## BaSr3S4 (space group Cmmm)
PBEsol results
remark: without LO-TO splitting
top zone-centre optical mode: 249 cm⁻¹

## Ga4BAs5 (space group I-4m2), +1% uniaxial strain along [100]
PBEsol results
remark: without LO-TO splitting
top zone-centre optical mode: 563 cm⁻¹

## rhombohedral B2GeMgO6 (space group R-3)
r2SCAN results
remark: without LO-TO splitting
top zone-centre optical mode: 1251 cm⁻¹

## cubic scandium niobium oxide (Sc3NbO) (space group Pm-3m)
PBEsol results
remark: without LO-TO splitting
top zone-centre optical mode: 412 cm⁻¹

## trigonal As2BaO8Zr (space group P-3m1)
SevenNet-l3i5 (machine-learned potential) results
remark: without LO-TO splitting
top zone-centre optical mode: 940 cm⁻¹

## rhombohedral magnesium cadmium tungsten oxide (MgCd2WO6) (space group R3), lattice parameters set to MgZn2WO6 values
r2SCAN results
remark: without LO-TO splitting
top zone-centre optical mode: 896 cm⁻¹

## 3R-NbS2 (space group R3m), +1% biaxial (0001) strain at constant perpendicular cell length
optB88-vdW results
remark: without LO-TO splitting
top zone-centre optical mode: 372 cm⁻¹
observed: unstrained NbS2 (3-layer polytype, R3m): highest zone-centre phonon = 450 cm⁻¹ (Raman spectroscopy)

## MgZnAl (space group I4mm)
HSE06 results
remark: without LO-TO splitting
top zone-centre optical mode: 242 cm⁻¹

## tetragonal Hf-Cu-Zn compound HfCu2Zn (space group P4/mmm)
PBEsol results
remark: without LO-TO splitting
top zone-centre optical mode: 186 cm⁻¹

## orthorhombic ordered InP0.2As0.8 (space group Imm2)
PET-MAD-S 1.6 (machine-learned potential) results
remark: without LO-TO splitting
top zone-centre optical mode: 308 cm⁻¹

## tetragonal cobalt palladium platinum nitride (CoPdPt2N) (space group P4/mmm)
PBEsol results
remark: without LO-TO splitting
top zone-centre optical mode: 673 cm⁻¹

## monoclinic magnesium zinc mercury oxide (MgZnHgO3) (space group P2/m), +1% strain applied along the [001] axis
r2SCAN results
remark: without LO-TO splitting
top zone-centre optical mode: 686 cm⁻¹

## hexagonal BMg3N3 (space group P63/m)
PBEsol results
remark: without LO-TO splitting
top zone-centre optical mode: 1008 cm⁻¹

## orthorhombic BrCl (space group Cmcm)
HSE06+D3 results
remark: without LO-TO splitting
top zone-centre optical mode: 298 cm⁻¹

## orthorhombic gallium sulfide (Ga2S3) (space group Fddd)
r2SCAN results
remark: without LO-TO splitting
top zone-centre optical mode: 357 cm⁻¹
observed: Ga2S3 (Cc): highest zone-centre phonon = 411 cm⁻¹ (powder, infrared spectroscopy)

## Ba4SiGeO4Se4 (space group Pm)
PBEsol results
remark: without LO-TO splitting
top zone-centre optical mode: 865 cm⁻¹

## trigonal CSiSn6 (space group P3m1)
PBEsol results
remark: without LO-TO splitting
top zone-centre optical mode: 522 cm⁻¹

## tetragonal Nb-Pt-Al compound NbPt2Al (space group P4/mmm)
SevenNet-0 (machine-learned potential) results
remark: without LO-TO splitting
top zone-centre optical mode: 211 cm⁻¹

## tetragonal silver gallium selenide (AgGaSe2) (space group P42/m)
PET-OMAD-S (machine-learned potential) results
remark: without LO-TO splitting
top zone-centre optical mode: 275 cm⁻¹
observed: AgGaSe2 (I-42d): highest zone-centre phonon = 252 cm⁻¹ (by infrared spectroscopy)

## orthorhombic Ta-V-Mo compound TaV2Mo3 (space group Cmmm)
PET-MAD-S 1.6 (machine-learned potential) results
remark: without LO-TO splitting
top zone-centre optical mode: 248 cm⁻¹

## orthorhombic NiGe (space group Pnma), -3% biaxial strain in the (001) plane
MACE-MPA-0 (machine-learned potential) results
remark: without LO-TO splitting
top zone-centre optical mode: 275 cm⁻¹

## Mg2AlNbO6 (space group Fm-3m)
r2SCAN results
remark: without LO-TO splitting
top zone-centre optical mode: 967 cm⁻¹

## cubic As2Ge (space group Pa-3)
r2SCAN results
remark: without LO-TO splitting
top zone-centre optical mode: 260 cm⁻¹

## tetragonal Au-In compound Au2In (space group I4/mmm)
AM05 results
remark: without LO-TO splitting
top zone-centre optical mode: 151 cm⁻¹

## BaMg2O3 (space group Immm), at 12 GPa
PBEsol results
remark: without LO-TO splitting
top zone-centre optical mode: 608 cm⁻¹

## Hf4IrAu (space group P4/mmm), +3% uniaxial strain along [001]
PET-OMat-S (machine-learned potential) results
remark: without LO-TO splitting
top zone-centre optical mode: 163 cm⁻¹

## tetragonal AgCuInS4Tl (space group I-4)
PET-OMat-S (machine-learned potential) results
remark: without LO-TO splitting
top zone-centre optical mode: 294 cm⁻¹

## cubic V-Pt-Ga compound VPt2Ga (space group Fm-3m)
LDA results
remark: without LO-TO splitting
top zone-centre optical mode: 196 cm⁻¹

## orthorhombic W-Ag compound W5Ag (space group Cmmm), +1% isotropic strain within the (001) plane
EAM (force field) results
remark: without LO-TO splitting
top zone-centre optical mode: 227 cm⁻¹

## HfAg2Zn (space group Fm-3m)
HISS results
remark: without LO-TO splitting
top zone-centre optical mode: 156 cm⁻¹

## tetragonal titanium tantalum silicide (TiTaSi) (space group P4/nmm)
PET-OMat-S (machine-learned potential) results
remark: without LO-TO splitting
top zone-centre optical mode: 368 cm⁻¹

## monoclinic InSSe (space group P21/c)
PET-MAD-S 1.6 (machine-learned potential) results
remark: without LO-TO splitting
top zone-centre optical mode: 342 cm⁻¹